* NbPt3 (No. 194), keeping the NbIr3 lattice: DFT-r2SCAN average nearest-neighbor distance 2.731 Å, avg. NN distance at the Pt site (12 neighbors) 2.759 Å
* RbScGeCl6 (No. 149): DFT-HSE06 calculated smallest valence-to-conduction band gap at the same k-point 4.457 eV
* Ti3GeN4O2 (No. 1): DFT-HSE06 polycrystalline shear wave velocity 3.364 km s⁻¹, Debye temperature from elastic wave velocities 448.9 K
* SrZnGa2Sn (No. 44): BLYP density of states within about 0.2 eV of the Fermi energy 0.278 states/eV per atom
* Ca2LaNbO6 (No. 146), under biaxial strain of -1% in the (0001) plane: DFT-r2SCAN strain-induced change in total energy 2.266 meV atom⁻¹, average in-plane stress (tensile positive) -2.542 GPa
* MgZn3Se2Te2 (No. 6): BEEF-vdW mean atomic volume 28 Å^3/atom
* ScAlN2 (No. 31): DFT-HSE06 calculated band gap 3.8 eV
* Mo3WO12 (Cm), +2.4% biaxial strain in the (001) plane: DFT-PBEsol total (electronic + ionic) dielectric constant 22
* 2H-niobium diselenide (No. 194), sheared by +4.5% between the [1-100] and [0001] axes: r2SCAN+D3(BJ) calculated band gap 0.0 eV [measured: unstrained NbSe2 (2H, P63/mmc): band gap = 0 eV (a metal, no gap)]
* NbVW2 (Cmmm): MACE-MPA-0 (machine-learned potential) bulk modulus 280 GPa
* NbPt2Al (No. 123): DFT-HSE06 enthalpy of formation -1.0 eV atom⁻¹
* Mn5Fe (No. 189): DFT-PBEsol (remark: without LO-TO splitting) highest Γ-point phonon frequency 299 cm⁻¹
* MoPt3Al2 (No. 123), keeping the MoRu3Al2 lattice: DFT-PBEsol lowest ω_opt(Γ) (< 0 if imaginary) 87.28 cm⁻¹
* Ga5N4As (No. 44): PET-OMat-S (machine-learned potential) Debye temperature from elastic wave velocities 514.6 K
* Y2O (P63mc): r2SCAN+rVV10 density of states within about 0.2 eV of the Fermi energy 0.852 states/eV per atom
* LaCoIn5 (P4/mmm): DFT-HSE06 lowest ω_opt(Γ) (< 0 if imaginary) 63.61 cm⁻¹
* GaAl4N5 (No. 87): PET-OMAD-S (machine-learned potential) modulus of rigidity (Hill average) 197.9 GPa, VRH Young's modulus 473.2 GPa, elastic modulus C11 472.4 GPa, elastic modulus C12 122.5 GPa, elastic modulus C13 177.8 GPa, elastic modulus C33 428.2 GPa
* TiCu (Pmmm), on the lattice of TiIr: DFT-r2SCAN average nearest-neighbor distance 2.695 Å, avg. NN distance at the Cu site (13 neighbors) 2.828 Å
* Sr2ScTaO6 (No. 123): DFT-HSE06 mass density 6.200 g/cm^3, average nearest-neighbor distance 2.155 Å, cell length a 5.739 Å, c-axis length 4.042 Å, avg. NN distance at the Sr site (12 neighbors) 2.867 Å
* HfTi3Zn2 (No. 164): DFT (LDA) (remark: doubtful) net magnetization 0.0 Bohr magnetons per atom
* Ba4Ta2O9 (P63/m): DFT-r2SCAN enthalpy of formation -3.2 eV atom⁻¹
* Co3Ni (No. 221), pressure: 4.5 GPa: HISS (remark: without LO-TO splitting) highest Γ-point phonon frequency 324 cm⁻¹
* ZrCo2P2 (No. 164): WC density of states within about 0.2 eV of the Fermi energy 0.841 states/eV per atom
* K2SrSnS4 (No. 121), under biaxial strain of -3% in the (001) plane: DFT-PBEsol mean atomic volume 25 Å^3/atom
* MgHgZn2S4 (I-42m): DFT-PBEsol (remark: without LO-TO splitting) highest Γ-point phonon frequency 372 cm⁻¹
* B-tantalum pentoxide, pressure: 9 GPa: DFT-HSE06 calculated band gap 4.9 eV [measured: Ta2O5 (phase not stated): band gap = 4.0 eV (n-type)]
* LuPtP (No. 187): DFT (LDA) calculated band gap 0.0 eV
* Ca2RuZn3 (No. 166): DFT-PBEsol enthalpy of formation -0.2 eV atom⁻¹
* Zr2Co2BiSb (No. 115), superlattice with 1/1 periodicity: DFT-r2SCAN mean atomic volume 19 Å^3/atom
* ZnCdH2O2F2 (Pm): DFT-PBEsol lowest ω_opt(Γ) (< 0 if imaginary) 68.25 cm⁻¹, relative permittivity ε_r (electronic contribution, averaged over directions) 3.187, directionally averaged long-wavelength refractive index 1.785
* nitrogen (No. 15), pressure: 2 GPa: r2SCAN+D3(BJ) (remark: without LO-TO splitting) highest Γ-point phonon frequency 2500 cm⁻¹ [measured: N2 (Pa-3) at ambient pressure: highest zone-centre phonon = 2328 cm⁻¹ (Raman)]
* KSrSb (No. 129): MVS electron band mass 0.67 m_e